{"formula": "coloradoite (HgTe)", "xc": "DFT (LDA)", "remark": "without LO-TO splitting", "top zone-centre optical mode [1/cm]": 118, "lab value": "HgTe (zinc blende, F-43m): highest zone-centre phonon 116 cm⁻¹ (film, 1.5 K, resonant Raman scattering)"}
{"formula": "CdSO3", "sg": "P21/m", "xc": "SevenNet-0 (machine-learned potential)", "remark": "doubtful: it relaxed to a cell whose proportions differ from the given one's by over 8%; without LO-TO splitting", "top zone-centre optical mode [1/cm]": 951}
{"formula": "HfW₂GeO₈", "sg": "P4/mmm", "xc": "SevenNet-l3i5 (machine-learned potential)", "remark": "without LO-TO splitting", "top zone-centre optical mode [1/cm]": 651}
{"formula": "NaCl-type CsI", "case": "biaxially strained by +3% in the (001) plane", "xc": "PBE+D3(BJ)+SOC", "remark": "without LO-TO splitting", "top zone-centre optical mode [1/cm]": 70, "lab value": "unstrained CsI (Pm-3m): highest zone-centre phonon 63.7 cm⁻¹ (give or take 1.7)"}
{"formula": "InScO₃", "sg": "P6₃/mmc", "xc": "DFT-PBEsol", "remark": "without LO-TO splitting", "top zone-centre optical mode [1/cm]": 634}
{"formula": "Al₃C₂Si", "sg": "P6₃/mmc", "xc": "DFT-PBEsol", "remark": "without LO-TO splitting", "top zone-centre optical mode [1/cm]": 670}
{"formula": "Pt₂Ni₂GeSi", "sg": "P6̄m2", "xc": "MACE-MPA-0 (machine-learned potential)", "remark": "without LO-TO splitting", "top zone-centre optical mode [1/cm]": 295}
{"formula": "LiAu₂CuSe₂", "sg": "P6̄m2", "xc": "PET-OMAD-S (machine-learned potential)", "remark": "without LO-TO splitting", "top zone-centre optical mode [1/cm]": 295}
{"formula": "GeBi₂Te₄", "case": "isolated sheet, biaxially strained in plane by +0.8%", "xc": "DFT-PBEsol", "remark": "without LO-TO splitting", "top zone-centre optical mode [1/cm]": 176}
{"formula": "anti-Ruddlesden-Popper Ca4Sb2O", "sg": "I4/mmm", "case": "-2% biaxial strain in the (001) plane", "xc": "PBE+D4", "remark": "without LO-TO splitting", "top zone-centre optical mode [1/cm]": 384}
{"formula": "ordered Cd₀.₅Zn₀.₅S", "sg": "R3m", "xc": "PET-MAD-S 1.6 (machine-learned potential)", "remark": "without LO-TO splitting", "top zone-centre optical mode [1/cm]": 329}
{"formula": "Mg2GeZnO4", "sg": "P4mm", "case": "on the lattice of Mg2CdZnO4", "xc": "DFT-PBEsol", "remark": "without LO-TO splitting", "top zone-centre optical mode [1/cm]": 583}